## Li4RuH4F in P-1
r²SCAN+rVV10 results
largest atomic magnetic moment: 0.44 Bohr magnetons
magnetization: 0.00 T
energy change from FM to the most stable non-FM ordering: -4.1 meV per magnetic atom

## AgI<sub>2</sub>Tl in I4/mcm
r2SCAN meta-GGA results
theoretical band gap: 1.92 eV

## Hf<sub>2</sub>N<sub>3</sub>Y<sub>2</sub> in C2/m
r2SCAN meta-GGA results
D<sub>calc</sub>: 9.03 g/cm3
decomposition energy ΔE<sub>d</sub> (compound minus competing phases): 45 meV per atom
atomization energy per atom: 6.72 eV per atom
total DOS at the Fermi energy: 0.29 per eV per atom

## zirconium nitride (ZrN) in P6<sub>3</sub>/mmc
DFT-LDA results
compression modulus: 281 GPa
lab value: ZrN (Fm-3m): bulk modulus = 248 GPa

## germanium ditelluride (GeTe<sub>2</sub>) in P2<sub>1</sub>/c
r²SCAN+D4 results
D<sub>calc</sub>: 5.22 g/cm3
decomposition energy ΔE<sub>d</sub> (compound minus competing phases): 17 meV per atom

## Ca<sub>4</sub>LaPd<sub>3</sub> in I4/mcm
r2SCAN meta-GGA results
D<sub>calc</sub>: 4.81 g/cm3
decomposition energy ΔE<sub>d</sub> (compound minus competing phases): 42 meV per atom
atomization energy per atom: 3.65 eV per atom
total DOS at the Fermi energy: 0.69 per eV per atom

## BrGe<sub>3</sub>Sc<sub>2</sub> in Cmcm
r²SCAN+rVV10 results
shear elastic modulus: 42 GPa
Young's modulus of elasticity: 98 GPa

## Bi<sub>5</sub>La<sub>3</sub>O<sub>12</sub> in I-43m
HSE06 hybrid DFT results
theoretical minimum vertical gap between the valence and conduction bands: 3.91 eV

## O<sub>5</sub>Pd<sub>2</sub>Y<sub>2</sub> in P4<sub>2</sub>/m
r2SCAN meta-GGA results
D<sub>calc</sub>: 6.97 g/cm3
decomposition energy ΔE<sub>d</sub> (compound minus competing phases): 3 meV per atom
atomization energy per atom: 5.82 eV per atom

## AsNdOZn in P4/nmm, gap: HSE06, wavelength: 589, thickness: 500
r²SCAN with independent particles and HSE06's gap results
polarization anisotropy of the absorption onset: 0.37 eV
absorption coefficient at 589 nm: 0.05 per μm
theoretical maximum solar cell efficiency for a film 500 nm thick: 4.6 %
ion-clamped dielectric constant within the independent-particle approximation (IPA): 8.69

## BCMoTi in Cmcm
r2SCAN meta-GGA results
shear elastic modulus: 189 GPa
Young's modulus of elasticity: 464 GPa

## Cl<sub>6</sub>Na<sub>2</sub>V in P-3
r²SCAN+rVV10 results
D<sub>calc</sub>: 2.36 g/cm3
decomposition energy ΔE<sub>d</sub> (compound minus competing phases): 31 meV per atom
atomization energy per atom: 3.42 eV per atom

## RbGdO2 in R-3m
an estimate of Ce³⁺'s light (PBEsol ΔSCF and a learned potential's force constants) results
estimated ΔE<sub>Stokes</sub>(Ce³⁺): 0.28 eV
predicted full width at half maximum of each of the two Ce³⁺ emission sub-bands at 300 K: 228 meV

## Ac<sub>3</sub>LaO<sub>6</sub> in P-3m1
HSE06 hybrid DFT results
magnetization M: 0.00 μ_B/atom

## As<sub>3</sub>Sc<sub>4</sub> in I-43d
r2SCAN meta-GGA results
D<sub>calc</sub>: 4.91 g/cm3
decomposition energy ΔE<sub>d</sub> (compound minus competing phases): 46 meV per atom
atomization energy per atom: 4.89 eV per atom
total DOS at the Fermi energy: 0.64 per eV per atom

## hafnium(IV) nitride (Hf<sub>3</sub>N<sub>4</sub>) in P6<sub>3</sub>/m
r2SCAN meta-GGA results
compression modulus: 195 GPa
lab value: Hf3N4 (I-43d): bulk modulus = 227 GPa (powder, compression measurements)

## silver antimonate (AgSbO<sub>3</sub>) in C2/m
r2SCAN meta-GGA results
E<sub>f</sub>: -1.14 eV per atom

## HfNb<sub>3</sub>O<sub>6</sub> in R-3
DFT (PBEsol) results
magnetization M: 0.00 μ_B/atom

## Ba<sub>3</sub>Cu<sub>2</sub>InO<sub>5</sub>ScTe<sub>2</sub>(151) surface in Cmmm
r2SCAN meta-GGA results
remark: may be polar
γ<sub>surf</sub>: 0.66 J m-2

## Hf<sub>3</sub>S<sub>12</sub>Sc<sub>4</sub> in C2/m
r²SCAN+D4 results
shear elastic modulus: 25 GPa
Young's modulus of elasticity: 62 GPa

## Ca<sub>2</sub>Se<sub>4</sub>Si in Fd-3m
r2SCAN meta-GGA results
E<sub>f</sub>: -1.37 eV per atom

## K29Li3Si32 in R-3
derived from HSE06, and from the study of doping limits (r²SCAN+rVV10, against HSE06's band edges) results
doping-limit window width: -0.20 eV

## Al<sub>2</sub>MgN<sub>4</sub>Sn(100) surface in I-4
r2SCAN meta-GGA results
γ<sub>surf</sub>: 3.03 J m-2

## cadmium gallate (CdGa<sub>2</sub>O<sub>4</sub>) in R-3m, (10-11) face
r2SCAN meta-GGA results
γ<sub>surf</sub>: 0.61 J m-2